DFT results

Task: estimate the v2-sregTM result for Mg6CdO7 (space group I4/mmm) (on the lattice of Mg6ZnO7).
Answer: computed band gap 1.92 eV

Task: estimate the BEEF-vdW result for Ti<sub>3</sub>PtSe<sub>8</sub> (space group P-3m1, no. 164) (in the unit cell of Hf<sub>3</sub>PtSe<sub>8</sub>) (remark: doubtful: the gap is so narrow that the bands may be crossed or inverted).
Answer: computed band gap 0.13 eV

Q: What does HSE06 hybrid DFT give for δ-CsPbI3 (space group Pnma)?
A: The computed band gap is 3.18 eV.

Task: estimate the HSE06 hybrid DFT result for K<sub>3</sub>BiSe<sub>4</sub> (space group C2/m, no. 12) (in the unit cell of Ag<sub>3</sub>BiSe<sub>4</sub>).
Answer: computed band gap 0.00 eV

Task: estimate the HSE06 hybrid DFT result for GaAlN<sub>2</sub> (space group R-3m, no. 166).
Answer: computed band gap 3.75 eV

Q: What does evGW@r²SCAN give for GeH<sub>3</sub>Cl (space group Cmc2<sub>1</sub>, no. 36) (under 4.5 GPa)?
A: The computed band gap is 7.94 eV.

Task: estimate the HSEsol result for HfZrGa (space group P4/nmm, no. 129).
Answer: computed band gap 0.00 eV

Measurements on MgSiN2 (Pna21) find a band gap of 5.6 eV (X-ray emission and absorption).
Task: estimate the MS0 result for chalcopyrite MgSiN<sub>2</sub>.
Answer: computed band gap 4.11 eV

Q: What does HSE06 hybrid DFT give for Cd<sub>3</sub>Hg<sub>2</sub>S<sub>5</sub> (space group R3m, no. 160) (uniaxial strain ∥ [0001]: -1%)?
A: The computed band gap is 1.13 eV.

Task: estimate the evGW@r²SCAN result for BaLaF<sub>5</sub> (space group C2/c, no. 15).
Answer: computed band gap 12.18 eV

Task: estimate the HSE12 result for LaNi<sub>4</sub>Sn (space group Cmmm, no. 65).
Answer: computed band gap 0.00 eV

Q: What does HSE06 hybrid DFT give for Mg<sub>2</sub>PH (space group R-3m, no. 166)?
A: The computed band gap is 0.00 eV.

Q: What does r²SCAN+D3(BJ) give for K<sub>3</sub>Ga<sub>3</sub>S<sub>3</sub>Te<sub>2</sub>Se (space group P31m, no. 157) (in the unit cell of Tl<sub>3</sub>Ga<sub>3</sub>S<sub>3</sub>Te<sub>2</sub>Se) (remark: doubtful: a control may not isolate what it is meant to, or may not be quite as described)?
A: The computed band gap is 0.75 eV.

Task: estimate the r2SCAN meta-GGA result for ordered K0.5Rb1.5LiBi (space group Pm).
Answer: computed band gap 0.77 eV

Task: estimate the MS0 result for Y<sub>2</sub>ZnIn (space group P4/mmm, no. 123) (uniaxial strain ∥ [001]: -2.4%).
Answer: computed band gap 0.00 eV

Task: estimate the r2SCAN meta-GGA result for SrPdP (space group P6<sub>3</sub>/mmc, no. 194).
Answer: computed band gap 0.00 eV

Experimentally, ZrO2 (P21/c) at ambient pressure has a band gap of 5.5 eV.
Task: estimate the HSE06 hybrid DFT result for rutile-type ZrO<sub>2</sub> (under 2 GPa).
Answer: computed band gap 5.19 eV

Task: estimate the HISS result for ZrSc<sub>2</sub>Pt<sub>3</sub>Pd<sub>3</sub>In<sub>3</sub> (space group Imm2, no. 44) (+1% (100) biaxial strain).
Answer: computed band gap 0.00 eV

Task: estimate the mBEEF result for AgInS<sub>2</sub>O<sub>8</sub> (space group C2/m, no. 12).
Answer: computed band gap 3.13 eV

Experimentally, unstrained Li2O (Fm-3m) has a band gap of 8.0 eV (single crystal).
Q: What does HSEsol give for Li<sub>2</sub>O (space group P4<sub>2</sub>/mnm, no. 136) (+1% (001) biaxial strain)?
A: The computed band gap is 4.92 eV.

Q: What does WC give for CsRbK<sub>2</sub>I<sub>4</sub> (space group P2/m, no. 10) (under 1 GPa)?
A: The computed band gap is 3.90 eV.

Q: What does DFT (PBEsol) give for In<sub>3</sub>Ga<sub>3</sub>P<sub>5</sub>Bi (space group Cm, no. 8)?
A: The computed band gap is 0.00 eV.

In the lab, LaRu2P2 (I4/mmm) shows a band gap of 0 eV (a metal, no gap).
Task: estimate the r²SCAN+rVV10 result for LaRu<sub>2</sub>P<sub>2</sub> (space group I4/mmm, no. 139).
Answer: computed band gap 0.00 eV

Q: What does DD-r²SCANH give for SnSiO<sub>4</sub> (space group I-4, no. 82) ((001)-plane biaxial strain: +4.5%, cell clamped out of plane)?
A: The computed band gap is 7.88 eV.